DFT results

[GGA-PBE] Ti2CuRuNi2Al2 in P4mm, tetragonal, 2:2 superlattice: formation energy = -0.50 eV/atom
[GGA-PBE] Li2VSeS in Cmm2, orthorhombic, 2:2 superlattice: average DOS within approximately ±0.4 eV of the Fermi level = 0.490 states/eV per atom, spin polarization near EF = 58.36 %, maximum spin magnetic moment on a single atom = 2.352 μ_B
[PBE+D3(BJ)] HfSeTe, sheet, two layers, parallel, Te over Hf: average DOS within approximately ±0.2 eV of the Fermi level = 0.216 states/eV per atom, bilayer E_bind per unit area = 0.390 J m⁻²
[PBE+D3] InBiPBr, sheet, two layers, turned 180°, Bi over P (remark: doubtful): average DOS within approximately ±0.2 eV of the Fermi level = 0.204 states/eV per atom
[MACE-MPA-0 (machine-learned potential)] defect chalcopyrite HgGa2S4: average volume per atom = 23.9 A^3/atom; vs expt.: volume 22.21 Å³/atom (diffraction)
[r²SCAN] CdHg2Zn3Se6 in Cm, monoclinic: formation energy = -0.60 eV/atom
[HSE03] AsSbSe2Te, sheet, two layers, turned 180°, Se over Se: computed minimum direct band gap = 0.797 eV
[GGA-PBE] Pd4SnPbGe2 in Pm, monoclinic, 1:1 superlattice: average DOS within approximately ±0.4 eV of the Fermi level = 0.300 states/eV per atom
[GGA-PBEsol] TaSbNb2C2S2 in Pmn21, orthorhombic, 2:2 superlattice: crystal density = 8.344 g cm⁻³, mean NN distance = 2.340 Å, unit cell dimension a = 3.094 Å, unit cell dimension b = 6.310 Å, unit cell dimension c = 11.76 Å, mean Ta–neighbor distance (6 nearest neighbors) = 2.458 Å
[PBEsol+D3(BJ)] AlGaN2 in P-4m2, 2 + 2 superlattice: me* = 0.23 m0
[LDA] PtSSe, sheet, bilayer, 180° twist, Se on top of Se (remark: doubtful): EA = 5.43 eV
[SevenNet-0+D3(BJ) (machine-learned potential)] WMoSe2S2 in P-6m2, hexagonal, 2:2 superlattice: Voigt–Reuss–Hill shear modulus = 22.35 GPa, Young's modulus E in the Hill approximation = 59.53 GPa, elastic constant C11 = 164.2 GPa, elastic constant C12 = 91.41 GPa, elastic constant C13 = 20.47 GPa, elastic constant C33 = 54.05 GPa
[LDA] Zn2GeSe4 in I-42m, tetragonal: computed energy gap = 1.29 eV
[PET-OMat-S (machine-learned potential)] RuRhCoNi in Pc, 2 + 2 superlattice: bulk modulus B0 = 220 GPa
[r²SCAN] NaAgCl2 in P4/mmm, tetragonal, 3:3 superlattice: crystal density = 3.897 g cm⁻³, mean NN distance = 2.769 Å, unit cell dimension a = 3.930 Å, unit cell dimension c = 16.70 Å, mean Ag–neighbor distance (6 nearest neighbors) = 2.776 Å, mean Na–neighbor distance (6 nearest neighbors) = 2.785 Å
[r2SCAN+rVV10] MoWGe2Si2 in P4mm, tetragonal, 2:2 superlattice: average DOS within approximately ±0.4 eV of the Fermi level = 0.127 states/eV per atom
[SevenNet-0 (machine-learned potential)] ordered InP0.5Sb0.5 in R3m, rhombohedral: ΘD (elastic) = 162.5 K
[PBEsol+D3] BiSbSeTe2, sheet (remark: doubtful): EA = 4.51 eV
[GGA-PBE] Zr2TaTiSi4 in Pm, monoclinic, 1:1 superlattice (remark: doubtful: it includes the strain energy of another functional's geometry): formation energy = -0.76 eV/atom
[r2SCAN+D3(BJ)] In2AlGaO6 in R3, rhombohedral, 1:1 superlattice (remark: doubtful: it includes the strain energy of another functional's geometry): formation energy = -2.29 eV/atom
[LDA] MoTeSe in R3m: computed energy gap = 0.52 eV
[GGA-PBE] Tl2TeCl6 in Fm-3m, cubic: me* = 0.45 m0
[r2SCAN+rVV10] SnGeSeS in Pm: me* = 0.35 m0
[PBE+D3(BJ)] YCl, sheet, bilayer, 180° twist, Cl on top of Cl: unit cell dimension a = 3.673 Å, mean NN distance = 2.759 Å, out-of-plane distance between the outermost atoms = 16.23 Å, vertical separation of the two layer centers = 9.867 Å